W2Mo2Ge3Si5 (space group Amm2) by DFT-PBEsol => V/N 13.9 Å^3/atom
CdZn₃O₄ (space group Pm), +2% strain along the [010] axis, no transverse cell relaxation by HSE06@PBE => calculated bandgap energy 1.95 eV; vs experiment: CdZn3O4 (alloy, P63mc): band gap 2.46 eV (film, near-band-edge luminescence)
Zr3Si3N8 (space group R3), on the lattice of Ge3Si3N8 by revPBE => conduction-band effective mass 0.48 m0
IrNiGeSi (space group Pmn2₁), under +1.5% shear between [010] and [001] by DFT-PBE => near-Fermi-level density of states (DOS, window half-width ≈ 0.2 eV) 0.184 states/eV per atom
Co₄N (space group P-43m) by revTPSS => net spin moment 0.93 Bohr magnetons per atom
Zn2SSe (space group P-4m2) by DFT-PBEsol => V/N 20.8 Å^3/atom
HMnO₂ (space group Cmcm) by DFT-PBEsol => near-Fermi-level density of states (DOS, window half-width ≈ 0.2 eV) 0.370 states/eV per atom, spin polarization near the Fermi level 97.74 %, max. atomic spin moment ms 3.724 Bohr magnetons
ZrWMo₄N₆ (space group P3m1), ε_[1-100] = -3%, uniaxial by DFT (r2SCAN) => near-Fermi-level density of states (DOS, window half-width ≈ 0.4 eV) 0.410 states/eV per atom, energy difference ΔE with respect to the unstrained lattice 14.31 meV atom⁻¹, uniaxial stress σ (positive in tension) -14.69 GPa
SnSiO₄ (space group Cmmm) by PBE0@PBE => calculated lowest direct bandgap 4.760 eV
Cs₂LiGaCl₆ (space group Fm-3m) by DFT-PBE => V/N 27.6 Å^3/atom
hexagonal GeO₂ by DFT-PBEsol => lowest zone-center optical phonon frequency (negative if imaginary) 118.4 cm-1, direction-averaged optical dielectric constant 3.176, orientationally averaged refractive index in the long-wavelength limit 1.782, signed birefringence (nε − nω) 0.031; vs experiment: refractive index 1.735 (quartz), size of the birefringence 0.04 (hexagonal); GeO2 (P42/mnm): electronic permittivity 4.4 (along c)
Hf₃GeO₈ (space group Immm) by DFT-PBEsol => heat of formation -3.12 eV per atom
RuNiCuAl (space group P4mm), ε_[001] = +2%, uniaxial by DFT-PBEsol => length of lattice vector a 2.892 angstrom, c 5.780 angstrom, calculated density 8.596 g cm⁻³, average nearest-neighbor distance 2.476 angstrom, minimum distance from Ru to its nearest neighbors 2.549 angstrom, longest Ru–neighbour distance in the first coordination sphere 2.912 angstrom
ZrO₂ (space group I4₁/amd), in the NbO₂ lattice by DFT (r2SCAN) => average nearest-neighbor distance 2.015 angstrom, average nearest-neighbor distance at the 6-coordinate Zr site 2.019 angstrom
Ge₅Si₃C₂ (space group R3m), (0001)-plane biaxial strain: +1.5% by MACE-MPA-0 (machine-learned potential) => energy difference ΔE with respect to the unstrained lattice 3.855 meV atom⁻¹, mean in-plane stress (negative in compression) 2.324 GPa
InGaAlN₃ (space group P3m1), +3.6% strain along the [0001] axis, no transverse cell relaxation by DFT-PBEsol => average nearest-neighbor distance 1.994 angstrom, minimum distance from N to its nearest neighbors 1.907 angstrom, longest N–neighbour distance in the first coordination sphere 2.230 angstrom
LaPrCl6 (space group P-6), +0.8% biaxial strain in the (0001) plane by DFT-PBEsol => calculated bandgap energy 0.16 eV
SiC (space group Pmm2), +1.5% biaxial strain in the (100) plane by DFT-PBEsol => near-Fermi-level density of states (DOS, window half-width ≈ 0.4 eV) 0.135 states/eV per atom, energy difference ΔE with respect to the unstrained lattice 6.144 meV atom⁻¹, mean in-plane stress (negative in compression) 6.200 GPa
GaTe, isolated sheet by DFT-PBEsol (remark: doubtful) => reciprocal of the direction-averaged inverse hole effective mass 2.166 m0
RbPF₆ (space group R-3) by r2SCAN+D4 => static dielectric constant 4.3
V₂HfSi (space group Fm-3m), ε_[001] = +3%, uniaxial by revPBE (remark: doubtful) => calculated bandgap energy 0.00 eV
ScAlN₂ (space group Cm), ε_[001] = -1.5%, uniaxial by DFT (r2SCAN) => length of lattice vector a 5.879 angstrom, lattice constant b 10.13 angstrom, c 4.854 angstrom, calculated density 3.445 g cm⁻³, average nearest-neighbor distance 1.935 angstrom, minimum distance from Sc to its nearest neighbors 2.057 angstrom
AuInTeSe (space group R3m) by PET-OMAD-S (machine-learned potential) => Hill shear modulus 22.03 GPa, modulus of elasticity (Hill average) 59.65 GPa, C11 98.46 GPa, C12 53.58 GPa, C13 54.43 GPa, C33 90.32 GPa
InBAsSb (space group R3m) by PBE+D3(BJ) => length of lattice vector a 3.309 angstrom, c 26.47 angstrom, calculated density 6.397 g cm⁻³, average nearest-neighbor distance 2.295 angstrom